Simulation summary

Calculations on AuLi4Cl3 (Pm-3m, No. 221) with DFT (PBEsol) (remark: without LO-TO splitting) yield a highest zone-center phonon frequency of 342 cm⁻¹. Calculations on In6GaP2As5 (R3m) with PET-OMAD-S (machine-learned potential) yield a formation energy of -0.19 eV per atom. In the lab, InAs (zinc blende, F-43m) shows a highest zone-centre phonon of 218.7 cm⁻¹ (300 K, micro-Raman backscattering). Calculations on B1 InAs with HISS (remark: without LO-TO splitting) yield a highest zone-center phonon frequency of 107 cm⁻¹. With WC, we obtain for ReW2 (Cmmm, No. 65) a calculated band gap of 0.00 eV. With hybrid DFT (HSE06), we obtain for Y2PTe (R-3m, No. 166) a formation energy of -1.81 eV per atom. With DFT (PBEsol), we obtain for GaAlN2 (P4/nmm) (remark: without LO-TO splitting) a highest zone-center phonon frequency of 713 cm⁻¹. With DFT (r2SCAN), we obtain for TaNbCSn (P-3m1, No. 164) (same cell size and shape as VNbCSn) a density of states within about 0.2 eV of the Fermi level of 0.368 states/eV per atom. With DFT (r2SCAN), we obtain for Be2CdZnS4 (P3m1) a volume of 18.2 Å³ per atom. With DFT (PBEsol), we obtain for IrRuZrSi2 (I-4m2, No. 119) a density of states within about 0.2 eV of the Fermi level of 0.425 states/eV per atom, a shear modulus (Hill average) of 101.4 GPa, a Young's modulus (Hill average) of 262.9 GPa, an elastic constant C11 of 348.0 GPa, an elastic constant C12 of 158.9 GPa and an elastic constant C13 of 138.2 GPa. With DFT (r2SCAN), we obtain for CdMgRb2F6 (Fm-3m, No. 225) (+2.25% biaxial strain in (001), no Poisson relaxation) (remark: without LO-TO splitting) a highest zone-center phonon frequency of 465 cm⁻¹. With DFT (PBEsol), we obtain for GaYLi2Te4 (I-4, No. 82) an elastic constant C33 of 35.32 GPa, an elastic constant C44 of 6.35 GPa, a Poisson's ratio (Hill average) of 0.397, a longitudinal speed of sound in a polycrystal of 2.756 km/s, a transverse speed of sound in a polycrystal of 1.137 km/s and an elastic Debye temperature of 120.0 K. With r2SCAN+D3(BJ)-ATM, we obtain for BaCaMg (I4mm) (+2% biaxial strain in the (110) plane) a density of states within about 0.2 eV of the Fermi level of 1.064 states/eV per atom, a mean Fermi velocity of 3.347 10⁵ m/s, an energy relative to the unstrained cell of 4.211 meV/atom and a mean in-plane stress, positive in tension of 0.753 GPa. Calculations on Ir2LaGeSi (I4mm, No. 107) with DFT (PBEsol) yield a lowest optical phonon at the zone centre (negative if imaginary) of 109.8 cm⁻¹, a resistivity from phonons at 300 K (in the basal plane) of 36.16 μΩ cm, a resistivity from phonons at 300 K (along c) of 12.44 μΩ cm, an electron-phonon coupling constant λ of 0.328 and an electrons' mean free path at 300 K of 9.144 nm. Calculations on SnZnLi2S4 (I-42m, No. 121) with DFT (LDA) (remark: without LO-TO splitting) yield a highest zone-center phonon frequency of 410 cm⁻¹. Calculations on TaNb2TiC4 (Pmm2, No. 25) with hybrid DFT (HSE06) yield a volume of 10.8 Å³ per atom. With DFT (PBEsol), we obtain for InAu6 (P4/mmm, No. 123) a bulk modulus of 135 GPa.